When tetragonal MgZr2Rh3 [#123] (in the MgTi2Rh3 lattice) is calculated with GGA-PBEsol, the ab-plane electron-phonon resistivity at room temperature is 34.58 micro-ohm cm, the ρc (phonon-limited, 300 K) is 33.13 micro-ohm cm, the λep is 0.627 and the conduction-electron mean free path at room temperature is 4.893 nm.

When trigonal In3P2As [#164] ([0001] axis strained by +1%, remaining dimensions unchanged) is calculated with GGA-PBEsol, the ab-plane electron-phonon resistivity at room temperature is 31.85 micro-ohm cm, the ρc (phonon-limited, 300 K) is 31.83 micro-ohm cm, the λep is 0.938 and the conduction-electron mean free path at room temperature is 3.739 nm.

When tetragonal Mg2Y3Ag [#123] (in the Mg2Sc3Ag lattice) is calculated with GGA-PBEsol, the ab-plane electron-phonon resistivity at room temperature is 39.42 micro-ohm cm, the ρc (phonon-limited, 300 K) is 59.81 micro-ohm cm, the λep is 0.354 and the conduction-electron mean free path at room temperature is 4.506 nm.

When rhombohedral InGa2 [#166] is calculated with r²SCAN, the ab-plane electron-phonon resistivity at room temperature is 17.94 micro-ohm cm, the ρc (phonon-limited, 300 K) is 13.58 micro-ohm cm, the λep is 0.905 and the conduction-electron mean free path at room temperature is 7.054 nm.

When trigonal HfNb3Ti2N6 [#156] (in the HfNb3V2N6 lattice) is calculated with r²SCAN, the ab-plane electron-phonon resistivity at room temperature is 70.20 micro-ohm cm, the ρc (phonon-limited, 300 K) is 188.4 micro-ohm cm, the λep is 0.613 and the conduction-electron mean free path at room temperature is 3.117 nm.

When tetragonal Ag2ZnCd [#119] (in the Ag2ZnIn lattice) is calculated with GGA-PBEsol, the ab-plane electron-phonon resistivity at room temperature is 5.955 micro-ohm cm, the ρc (phonon-limited, 300 K) is 7.622 micro-ohm cm, the λep is 0.431 and the conduction-electron mean free path at room temperature is 14.40 nm.

As measured, Hf2InC (211 MAX phase, P63/mmc) at ambient pressure has a resistivity of 55 μΩ cm (300 K). As measured, Hf2InC (P63/mmc) at ambient pressure has a resistivity of 20 μΩ cm (polycrystal, 295 K). When hafnium indium carbide MAX phase [#194] (at 8 GPa) is calculated with r²SCAN, the ab-plane electron-phonon resistivity at room temperature is 8.361 micro-ohm cm, the ρc (phonon-limited, 300 K) is 40.47 micro-ohm cm, the λep is 0.167 and the conduction-electron mean free path at room temperature is 16.91 nm.

When hexagonal Sc2SbTe [#187] (in the Sc2SbSe lattice) is calculated with r²SCAN, the ab-plane electron-phonon resistivity at room temperature is 20.15 micro-ohm cm, the ρc (phonon-limited, 300 K) is 14.46 micro-ohm cm, the λep is 0.172 and the conduction-electron mean free path at room temperature is 11.71 nm.